{"formula": "MnPdF4", "sg": "Pmn21", "xc": "r²SCAN+U", "atomic volume [A^3/atom]": 13.6}
{"formula": "Pd3P2S8", "sg": "P-3m1", "xc": "PBE", "atomic volume [A^3/atom]": 26.7, "experiment": "volume = 22.54 Å³/atom (diffraction)"}
{"formula": "LaThTe₂Cl₃", "sg": "No. 63", "xc": "r²SCAN+rVV10", "atomic volume [A^3/atom]": 27.6}
{"formula": "SrMg₂Br₆", "sg": "No. 162", "xc": "HSE06+D3", "atomic volume [A^3/atom]": 29.0}
{"formula": "TiNbCo₂Sn₂", "sg": "No. 115", "xc": "PBEsol", "atomic volume [A^3/atom]": 17.0}
{"formula": "ScVCO₂", "sg": "No. 156", "xc": "r²SCAN+rVV10", "atomic volume [A^3/atom]": 11.0}
{"formula": "Ni₃MnCl₈", "sg": "No. 10", "xc": "r²SCAN+U", "atomic volume [A^3/atom]": 21.9}
{"formula": "Ge₂Si₇Cl", "sg": "No. 166", "xc": "r²SCAN+rVV10", "atomic volume [A^3/atom]": 21.4}